DFT results

Calculations on Ba2LaPdO6 (Fm-3m) with r²SCAN yield a modulus of rigidity (G) of 47.0 GPa, a Young modulus of 126 GPa, a Poisson ratio of 0.34, a theoretical density of 6.52 g/cm^3, a bulk modulus under hydrostatic loading of 128 GPa and a universal anisotropy factor A_U of 1.9.

Calculations on Ag2CdSiSe2S2 (C2) with r²SCAN yield a modulus of rigidity (G) of 15.8 GPa, a Young modulus of 43.4 GPa, a Poisson ratio of 0.37, a theoretical density of 5.03 g/cm^3, a bulk modulus under hydrostatic loading of 56.1 GPa and a universal anisotropy factor A_U of 0.51.

With r2SCAN+rVV10, we obtain for P2S7 (P-1) a modulus of rigidity (G) of 8.9 GPa, a Young modulus of 21.7 GPa, a Poisson ratio of 0.22, a theoretical density of 2.22 g/cm^3, a bulk modulus under hydrostatic loading of 12.2 GPa and a universal anisotropy factor A_U of 1.6.

With r2SCAN+rVV10, we obtain for Y3GaS (Cmcm) a modulus of rigidity (G) of 38.5 GPa, a Young modulus of 98.1 GPa, a Poisson ratio of 0.28, a theoretical density of 4.93 g/cm^3, a bulk modulus under hydrostatic loading of 72.6 GPa and a universal anisotropy factor A_U of 0.67.

With r2SCAN+rVV10, we obtain for trigonal selenium (P3121) a modulus of rigidity (G) of 11.6 GPa, a Young modulus of 29.3 GPa, a Poisson ratio of 0.26, a theoretical density of 4.88 g/cm^3, a bulk modulus under hydrostatic loading of 14.8 GPa and a universal anisotropy factor A_U of 7.8. Experimentally, it has a shear modulus of 9 GPa, a Young's modulus of 24 GPa, a Poisson's ratio of 0.27, a density of 4.808 g/cm³ (A8 (stable form), 298 K) and a bulk modulus of 7.9 GPa (298 K, isothermal, crystalline).

Calculations on HfZrS4 (C2/m) with r2SCAN+rVV10 yield a modulus of rigidity (G) of 20.3 GPa, a Young modulus of 51.4 GPa, a Poisson ratio of 0.27, a theoretical density of 4.76 g/cm^3, a bulk modulus under hydrostatic loading of 27.4 GPa and a universal anisotropy factor A_U of 13.

With r²SCAN, we obtain for TiMnNiAl (F-43m) a modulus of rigidity (G) of 120 GPa, a Young modulus of 297 GPa, a Poisson ratio of 0.24, a theoretical density of 6.30 g/cm^3, a bulk modulus under hydrostatic loading of 188 GPa and a universal anisotropy factor A_U of 0.01.

Calculations on BaP8 (P-1) with r²SCAN yield a modulus of rigidity (G) of 28.5 GPa, a Young modulus of 69.6 GPa, a Poisson ratio of 0.22, a theoretical density of 3.15 g/cm^3, a bulk modulus under hydrostatic loading of 40.4 GPa and a universal anisotropy factor A_U of 0.65.

With r²SCAN, we obtain for Sn4SbAs5 (I4/mmm) a modulus of rigidity (G) of 40.7 GPa, a Young modulus of 103 GPa, a Poisson ratio of 0.26, a theoretical density of 6.74 g/cm^3, a bulk modulus under hydrostatic loading of 71.9 GPa and a universal anisotropy factor A_U of 0.86.

With r2SCAN+rVV10, we obtain for LaZrSb2 (R-3m) a modulus of rigidity (G) of 40.0 GPa, a Young modulus of 102 GPa, a Poisson ratio of 0.28, a theoretical density of 6.76 g/cm^3, a bulk modulus under hydrostatic loading of 76.7 GPa and a universal anisotropy factor A_U of 2.5.

With r²SCAN, we obtain for CaMgZn2O4 (I-42m) a modulus of rigidity (G) of 27.1 GPa, a Young modulus of 74.9 GPa, a Poisson ratio of 0.38, a theoretical density of 4.18 g/cm^3, a bulk modulus under hydrostatic loading of 87.2 GPa and a universal anisotropy factor A_U of 8.3.

With r²SCAN, we obtain for indium antimonate (Cmmm) a modulus of rigidity (G) of 84.1 GPa, a Young modulus of 219 GPa, a Poisson ratio of 0.30, a theoretical density of 6.76 g/cm^3, a bulk modulus under hydrostatic loading of 177 GPa and a universal anisotropy factor A_U of 2.1. As measured, InSbO4 (monoclinic) has a density of 6.89 g/cm³.

With r²SCAN, we obtain for Ti4Ga2AlGe5 (I-4m2) a modulus of rigidity (G) of 85.0 GPa, a Young modulus of 205 GPa, a Poisson ratio of 0.21, a theoretical density of 6.27 g/cm^3, a bulk modulus under hydrostatic loading of 116 GPa and a universal anisotropy factor A_U of 0.34.

Calculations on huntite-type gadolinium iron borate with r2SCAN+U yield a modulus of rigidity (G) of 58.9 GPa, a Young modulus of 159 GPa, a Poisson ratio of 0.35, a theoretical density of 4.62 g/cm^3, a bulk modulus under hydrostatic loading of 172 GPa and a universal anisotropy factor A_U of 1.7.

With r²SCAN, we obtain for orthorhombic zirconium(IV) nitride a modulus of rigidity (G) of 96.6 GPa, a Young modulus of 251 GPa, a Poisson ratio of 0.30, a theoretical density of 6.30 g/cm^3, a bulk modulus under hydrostatic loading of 196 GPa and a universal anisotropy factor A_U of 1.0. Experimentally, Zr3N4 (I-43d) has a bulk modulus of 213 GPa (equation of state). Experimentally, Zr3N4 (Pnma) has a Young's modulus of 171.5 GPa (film, mean of five paired hardness and modulus readings). Experimentally, Zr3N4 (phase not stated) has a density of 5.9 g/cm³.

With r²SCAN, we obtain for V4FeRu3 (Pmmm) a modulus of rigidity (G) of 87.6 GPa, a Young modulus of 233 GPa, a Poisson ratio of 0.33, a theoretical density of 8.88 g/cm^3, a bulk modulus under hydrostatic loading of 226 GPa and a universal anisotropy factor A_U of 0.25.